Calculated properties

Compound	Space group	Case	Method	Result	measured
Mg3Zn2O5	C2/m	Cu substituting for Zn, 1 in 6	LDA	cell parameter a 9.826 Å; unit-cell parameter b 2.964 Å; unit-cell parameter c 7.235 Å; doped-site bond distance d_avg, averaged over the 6 nearest neighbours 2.106 Å; ΔV_atom/V_atom -0.281 %	-
CoNiGe2	Pmc21	-	PBE	cell parameter a 3.423 Å; unit-cell parameter b 5.944 Å; unit-cell parameter c 5.307 Å; crystal density 8.087 g/cc; mean nearest-neighbour distance 2.344 Å; minimum nearest-neighbour distance 2.339 Å	-
trigonal Sn5SiGe6	P3m1	-	PBEsol	cell parameter a 4.261 Å; unit-cell parameter c 20.83 Å	-
Zr3Ni3Sb4	I-43d	Ir substituting for Ni, 1 in 12	r²SCAN	cell parameter a 9.128 Å; doped-site bond distance d_avg, averaged over the 8 nearest neighbours 2.720 Å; ΔV_atom/V_atom 1.174 %	-
trigonal InGa2P3	P3m1	-	r²SCAN	cell parameter a 3.958 Å; unit-cell parameter c 9.744 Å	-
rhombohedral Zn3SO6	R3	Al dopant on a Zn site (site 3 of 3), 1-in-12 replacement	PBEsol	cell parameter a 4.998 Å; unit-cell parameter c 13.70 Å; doped-site bond distance d_avg, averaged over the 6 nearest neighbours 1.950 Å; ΔV_atom/V_atom -1.567 %	-
Rb2PtC2	P-3m1	B substituting for C, 1 in 12	PBE	cell parameter a 5.495 Å; unit-cell parameter c 5.267 Å; mean shortest interatomic distance from the doping site 1.412 Å; ΔV_atom/V_atom 1.420 %	-
monoclinic SnGeSb2Te5	Cm	-	PBEsol	cell parameter a 13.48 Å; unit-cell parameter b 6.101 Å; unit-cell parameter c 9.489 Å	-
trigonal Ti2Co2NiSi4	P3m1	-	PBEsol	cell parameter a 3.743 Å; unit-cell parameter c 10.14 Å; crystal density 5.192 g/cc; mean nearest-neighbour distance 2.335 Å; minimum nearest-neighbour distance 2.302 Å	-
MoSeTe	Pmn21	-	PBE+D3(BJ)	cell parameter a 3.367 Å; unit-cell parameter b 6.140 Å; unit-cell parameter c 12.72 Å; crystal density 7.642 g/cc; mean nearest-neighbour distance 2.602 Å; mean interlayer spacing ⟨d⟩ 6.360 Å	-
orthorhombic ordered Hf0.75Zr0.25O2	Pmm2	Si dopant on a Hf site (site 2 of 2), 1-in-6 replacement	PBE	cell parameter a 3.518 Å; unit-cell parameter b 7.224 Å; unit-cell parameter c 5.260 Å; doped-site bond distance d_avg, averaged over the 4 nearest neighbours 1.693 Å; ΔV_atom/V_atom -1.461 %	-
ZnAl6SnN8	Pm	-	PBE	cell parameter a 5.167 Å; unit-cell parameter b 6.372 Å; unit-cell parameter c 5.541 Å	-
monoclinic ordered HfGe0.5Si1.5	C2	-	PBEsol	cell parameter a 5.053 Å; unit-cell parameter b 8.600 Å; unit-cell parameter c 5.116 Å; crystal density 8.824 g/cc; mean nearest-neighbour distance 2.639 Å; angle β between the conventional lattice vectors a and c 119.5 degrees	-
Mg2Ag5	C2/m	-	PBE	cell parameter a 9.355 Å; unit-cell parameter b 4.109 Å; unit-cell parameter c 6.623 Å; crystal density 7.730 g/cc; mean nearest-neighbour distance 2.900 Å; angle β between the conventional lattice vectors a and c 97.19 degrees	-
table salt (NaCl)	-	Br dopant on a Cl site, 1-in-16 replacement	r²SCAN	cell parameter a 5.608 Å; doped-site bond distance d_avg, averaged over the 6 nearest neighbours 2.868 Å; ΔV_atom/V_atom 1.224 %	-
orthorhombic GeS	Pnma	-	rev-vdW-DF2	cell parameter a 10.57 Å; unit-cell parameter b 3.685 Å; unit-cell parameter c 4.278 Å	a = 10.44, b = 3.65, c = 4.3 Å (diffraction, on the paper's own axes)
chalcopyrite ZGP	I-42d	-	PBE	cell parameter a 5.500 Å; unit-cell parameter c 10.84 Å; crystal density 4.049 g/cc; mean nearest-neighbour distance 2.365 Å; minimum nearest-neighbour distance 2.360 Å	a = 5.46, c = 10.75 Å (CuFeS2 type), density = 4.12 g/cm³ (single crystal)
tetragonal Sr2ZrHfO6	I4/m	-	PBEsol	cell parameter a 5.715 Å; unit-cell parameter c 8.281 Å; crystal density 6.642 g/cc; mean nearest-neighbour distance 2.170 Å; mean bond length at the Sr site for 8-fold coordination 2.721 Å	-
hexagonal Nb2MoN3	P-6m2	-	PBEsol	cell parameter a 2.911 Å; unit-cell parameter c 8.501 Å	-
PbSi5Ge6	P3m1	Sb substituting for Ge (site 2 of 6), 1 in 18	PBE	cell parameter a 4.046 Å; unit-cell parameter c 20.27 Å; doped-site bond distance d_avg, averaged over the 4 nearest neighbours 2.630 Å; ΔV_atom/V_atom 1.468 %	-
orthorhombic Si2CGe	Pmn21	-	PBEsol	cell parameter a 3.299 Å; unit-cell parameter b 6.399 Å; unit-cell parameter c 5.578 Å; crystal density 3.972 g/cc; mean nearest-neighbour distance 2.029 Å; minimum nearest-neighbour distance 1.919 Å	-
rutile-type iridium dioxide	-	-	PBE	cell parameter a 4.541 Å; unit-cell parameter c 3.189 Å	a = 4.5, c = 3.15 Å (C4 (rutile) type)
cubic cesium hexaiodoplatinate (Cs2PtI6)	Fm-3m	Te dopant on an I site, 4.17% Te doping	r²SCAN	cell parameter a 11.54 Å; mean shortest interatomic distance from the doping site 2.653 Å; ΔV_atom/V_atom -0.636 %	-
wolframite-type indium tantalate	-	-	r²SCAN	cell parameter a 4.842 Å; unit-cell parameter b 5.799 Å; unit-cell parameter c 5.168 Å; crystal density 8.235 g/cc; mean nearest-neighbour distance 1.962 Å; angle β between the conventional lattice vectors a and c 91.32 degrees	a = 4.826, b = 5.775, c = 5.155 Å (wolframite, powder XRD, on the paper's own axes)
Hf2Ta3NbN6	P-6m2	Sb substituting for Nb, 1 in 4	PBEsol	cell parameter a 3.011 Å; unit-cell parameter c 16.62 Å; doped-site bond distance d_avg, averaged over the 6 nearest neighbours 2.337 Å; ΔV_atom/V_atom 1.459 %	-
alpha-nickel monosulfide	P63/mmc	Au dopant on a Ni site, 8.33% Au doping	PBEsol	cell parameter a 3.449 Å; unit-cell parameter c 5.133 Å; doped-site bond distance d_avg, averaged over the 8 nearest neighbours 2.552 Å; ΔV_atom/V_atom 3.722 %	-
cubic BeCo2Si	Fm-3m	-	PBEsol	cell parameter a 5.306 Å; crystal density 6.888 g/cc; mean nearest-neighbour distance 2.298 Å; minimum nearest-neighbour distance 2.298 Å	-
tetragonal AuGaGeSe4	I-4	-	PBE	cell parameter a 5.775 Å; unit-cell parameter c 10.87 Å; crystal density 6.003 g/cc; mean nearest-neighbour distance 2.461 Å; mean bond length at the Se site for 3-fold coordination 2.506 Å	-
orthorhombic TaIrSi	Pnma	Ni dopant on an Ir site, 1-in-8 replacement	PBEsol	cell parameter a 6.346 Å; unit-cell parameter b 3.756 Å; unit-cell parameter c 7.242 Å; doped-site bond distance d_avg, averaged over the 4 nearest neighbours 2.354 Å; ΔV_atom/V_atom -1.079 %	-
zirconium orthosilicate (ZrSiO4)	-	film with its surfaces parallel to the (110) planes, around 9 Å in thickness	PBEsol	cell parameter a 5.553 Å; unit-cell parameter b 5.553 Å; mean nearest-neighbour distance 1.721 Å; geometric thickness (center to center of the outermost atoms) 8.902 Å	-
Ag2S	Cmcm	Zn substituting for Ag (3-fold site), 1 in 16	PBEsol	cell parameter a 4.718 Å; unit-cell parameter b 6.765 Å; unit-cell parameter c 7.073 Å; doped-site bond distance d_avg, averaged over the 3 nearest neighbours 2.347 Å; ΔV_atom/V_atom -2.960 %	-
rhombohedral Si3C2	R-3m	-	PBE	cell parameter a 3.168 Å; unit-cell parameter c 41.13 Å	-